According to r²SCAN, Li2AlGaTe4 in I-4 has an electron effective mass m* of 0.49 mₑ.
According to r²SCAN, trigonal YAlN₂ in P3m1, trigonal (under biaxial strain of +1.5% in the (0001) plane) has an electron effective mass m* of 0.25 mₑ.
At the GLLB-SC level, tetragonal CdPbS₂ in P4̄m2, tetragonal shows an electron effective mass m* of 0.39 mₑ.
According to MS2, fluorite CdF2 in Fm-3m (+1.6% biaxial strain in the (001) plane) has an electron effective mass m* of 0.38 mₑ. Experiment gives unstrained CdF2 (Fm-3m) an electron mass of 0.4 m_e.
According to PBE+D3(BJ), CuAu-ordered In₀.₅Ga₀.₅P in P4̄m2, tetragonal has an electron effective mass m* of 0.08 mₑ. Experiment gives In0.5Ga0.5P (alloy, F-43m) an electron mass of 0.092 m_e (film, optically detected cyclotron resonance).
According to vdW-DF-C09, zinc-blende InP in F-43m has an electron effective mass m* of 0.04 mₑ. When InP (F-43m) is measured, the electron mass is 0.08 m_e (300 K).
According to PBEsol, tetragonal Cs₂HgO₂ in I4/mmm, tetragonal (remark: doubtful) has an electron effective mass m* of 0.78 mₑ.
According to PBEsol+D3, CdTe (cadmium telluride) (under biaxial strain of -0.5% in the (110) plane) has an electron effective mass m* of 0.05 mₑ. When unstrained CdTe (zincblende, F-43m) is measured, the electron mass is 0.11 m_e (300 K).
At the PBE level, trigonal ordered Ge₀.₂₅Si₀.₇₅ in P3m1, trigonal shows an electron effective mass m* of 0.29 mₑ.
According to mBJ+SOC, tetragonal KLiTe in P4/nmm, tetragonal (1 GPa) has an electron effective mass m* of 0.71 mₑ.
At the r²SCAN level, trigonal AlBN₂ in P3m1, trigonal (-1.5% uniaxial strain parallel to [11̄00]) (remark: doubtful) shows an electron effective mass m* of 0.49 mₑ.
According to LDA, CdCl2-type cadmium bromide (+3% uniaxial strain parallel to [112̄0]) has an electron effective mass m* of 0.23 mₑ.
According to PBEsol, delafossite copper aluminum oxide in R3̄m, rhombohedral has an electron effective mass m* of 0.68 mₑ.
At the r²SCAN level, cubic antiperovskite Ca₃NSb (under biaxial strain of -1% in the (111) plane) shows an electron effective mass m* of 0.20 mₑ.
According to r²SCAN, AlN (aluminum nitride) (under biaxial strain of -1.5% in the (0001) plane) has an electron effective mass m* of 0.30 mₑ.
According to RPBE+D3, w-BN in P63mc has an electron effective mass m* of 0.58 mₑ.
According to GLLB-SC, tetragonal ordered Ga₀.₂₅Al₀.₇₅N in I4̄2m, tetragonal (under biaxial strain of -4.5% in the (100) plane) (remark: doubtful) has an electron effective mass m* of 0.42 mₑ.
According to PBEsol+D3, rhombohedral Ca₂AsBr in R3̄m, rhombohedral has an electron effective mass m* of 0.40 mₑ.
At the PBEsol level, ZnO (zinc oxide) (5 GPa) shows an electron effective mass m* of 0.14 mₑ. Experimentally, ZnO (wurtzite, P63mc) at ambient pressure has an electron mass of 0.28 m_e (isotropic).
At the PBEsol level, cubic CsSrCl₃ (cesium strontium chloride) in Pm3̄m, cubic (constrained to the CsCdCl₃ lattice) shows an electron effective mass m* of 0.52 mₑ.
At the PBEsol level, tetragonal BeZnS₂ in P4̄m2, tetragonal (+1% uniaxial strain parallel to [100]) shows an electron effective mass m* of 0.40 mₑ.
According to PBEsol+D3(BJ), ZnSiN2 in R3m (+1.5% biaxial strain in the (0001) plane, other dimensions held) has an electron effective mass m* of 0.20 mₑ.
According to LAK, trigonal BaMg₂Sb₂ in P3̄m1, trigonal (4.5 GPa) has an electron effective mass m* of 0.35 mₑ.
At the PBEsol level, rhombohedral MgGeO₃ (magnesium metagermanate) in R3̄c, rhombohedral shows an electron effective mass m* of 0.31 mₑ.